DFT results

We ran HSE06 on orthorhombic LaWO₄ (Cmmm, no. 65) and found that its Debye temperature from elastic constants is 377.8 K. When hexagonal vanadium digermanide (P6₂22, no. 180) (+2% biaxial strain in the (0001) plane) is calculated with PBEsol, the volume is 15 Å³/atom. When orthorhombic Co₃Ir₃Al₅Ge (Cmm2, no. 35) is calculated with OFR2, the DOS near E_F (about ±0.4 eV) is 0.272 states/eV per atom, the near-E_F spin polarization is 41.28 % and the highest spin moment of any atom is 0.727 Bohr magnetons. When HfO2 (Pca21) (-1.5% uniaxial strain along [001]) is calculated with PET-OMat-S+D3(BJ) (machine-learned potential), the volume is 11 Å³/atom. Experiment gives unstrained HfO2 (P21/c) a volume of 11.53 Å³/atom (diffraction). We ran r2SCAN on rhombohedral Ta₆Al₇ (R-3m, no. 166) (-2% uniaxial strain along [11-20]) and found that its DOS near E_F (about ±0.4 eV) is 0.560 states/eV per atom, its energy relative to the unstrained structure is 5.795 meV/atom and its longitudinal stress in uniaxial tension (+) or compression (−) is -5.908 GPa. When rhombohedral ordered In₀.₅Ga₀.₅S₀.₅Se₀.₅ (R3m, no. 160) is calculated with PBEsol+D3(BJ), the computed minimum direct band gap is 0.654 eV. When monoclinic PbHg₂S₃ (Cc, no. 9) (on the lattice of CdHg2S3) is calculated with HSE06, the computed minimum direct band gap is 2.317 eV and the median energy of optical transitions is 4.981 eV. We ran PBEsol on tetragonal ScPd₅Al₄ (P4/mmm, no. 123) and found that its lowest optical phonon frequency at Γ (imaginary shown as negative) is 59.74 cm-1. We ran TPSS on orthorhombic Ti₂NbB₄ (Immm, no. 71) and found that its DOS near E_F (about ±0.2 eV) is 0.305 states/eV per atom. We ran TPSS on rhombohedral ordered Ba₃Mo₀.₅W₀.₅O₆ (R-3, no. 148) and found that its computed bandgap energy is 2.8 eV. We ran optB88-vdW on CsLiTeBr4Cl2 (C2) (at 2 GPa) and found that its average electron effective mass is 1.12 m₀. We ran PBEsol+DMFT on cubic TaCoNiAl (F-43m, no. 216) and found that its maximum dynamically screened moment of a d shell in the paramagnetic state is 0.374 Bohr magnetons, its instantaneous d-shell moment (maximum over sites) is 1.443 Bohr magnetons and its ratio of the quasiparticle effective mass to the band mass is 1.417. We ran r2SCAN on Cd4HgSe5 (I4/mmm) and found that its computed bandgap energy is 0.0 eV. When SnAs4Se7 (P-3m1) (on the lattice of SnSb4Se7) is calculated with BEEF-vdW (remark: doubtful: the gap is so narrow that the bands may be crossed or inverted), the computed minimum direct band gap is 0.590 eV. We ran SevenNet-l3i5 (machine-learned potential) on rhombohedral Mg₂NiGa₃ (R-3m, no. 166) and found that its formation energy per atom is -0.3 eV atom⁻¹. We ran r2SCAN on cubic Ba₆MgPbO₂ (Fm-3m, no. 225) (+2% biaxial strain in the (001) plane) and found that its DOS near E_F (about ±0.2 eV) is 0.868 states/eV per atom, its energy relative to the unstrained structure is 3.794 meV/atom and its mean in-plane stress σ_∥ (positive = tensile) is 0.874 GPa. We ran r2SCAN+rVV10 on rhombohedral Ge₄Sb₂S₇ (R-3m, no. 166) and found that its volume is 21 Å³/atom. We ran vdW-DF3-opt2 on Mg3Y3RhAgZn (P-6) and found that its computed bandgap energy is 0.0 eV. When tetragonal Sc₂Ag₂Cu₂MgIn (P-4m2, no. 115) is calculated with PET-MAD-S 1.6 (machine-learned potential), the lowest optical phonon frequency at Γ (imaginary shown as negative) is 25.75 cm-1. We ran r2SCAN+rVV10 on V6NO (R-3) (remark: doubtful: it includes the strain energy of another functional's geometry) and found that its formation energy per atom is -0.9 eV atom⁻¹. We ran r2SCAN+SOC on rhombohedral ScRh₄In₃ (R-3m, no. 166) and found that its computed bandgap energy is 0.0 eV. We ran LDA on HfZr3SnO10 (R3m) and found that its average electron effective mass is 1.77 m₀. When tetragonal RbCo₂Se₂ (I4/mmm, no. 139) (on the lattice of CsCo2Se2) is calculated with PBEsol+SOC, the DOS near E_F (about ±0.2 eV) is 0.837 states/eV per atom, the highest spin moment of any atom is 0.844 Bohr magnetons and the maximum absolute m_orb over all atomic sites is 0.018 Bohr magnetons. In experiments on unstrained RbCo2Se2 (I4/mmm), the ordered moment is 0.59 μB (single crystal, for Co, SQUID-VSM magnetisation). When monoclinic C₇H₄Br₂O (P2₁/m, no. 11) (+3% biaxial strain in the (010) plane, other dimensions held) is calculated with DD-RSH-CAM, the computed minimum direct band gap is 4.549 eV. We ran r2SCAN on monoclinic KIBr (Cm, no. 8) and found that its volume is 43 Å³/atom. We ran PBEsol on monoclinic cobalt phosphoselenide (P2₁/c, no. 14) (+2.4% biaxial strain in the (100) plane, other dimensions held) (remark: doubtful: two programs disagree under PBEsol) and found that its energy relative to the unstrained structure is 19.58 meV/atom. When orthorhombic Y₂Sc₂BiS₃ (Cmmm, no. 65) is calculated with HSE06, the lowest optical phonon frequency at Γ (imaginary shown as negative) is 69.13 cm-1. We ran HSE06+D3 on rhombohedral SnBiSe₃ (R-3, no. 148) and found that its computed minimum direct band gap is 0.642 eV. We ran RPA@r2SCAN on triclinic CdSnGePAs (P1, no. 1) and found that its formation energy per atom is 0.0 eV atom⁻¹. When monoclinic TaTiNbMo₃ (P2/m, no. 10) is calculated with r2SCAN, the DOS near E_F (about ±0.4 eV) is 0.941 states/eV per atom. When HfZr3O8 (C2/m) (on the lattice of HfTi3O8) is calculated with PBEsol (remark: doubtful: a control may not isolate what it is meant to, or may not be quite as described), the harmonic average of the effective mass of holes over crystal directions is 1.516 m₀. We ran MS-B86bl on trigonal LaIrBiO₆ (P-31c, no. 163) (remark: doubtful: it includes the strain energy of another functional's geometry) and found that its formation energy per atom is -1.5 eV atom⁻¹.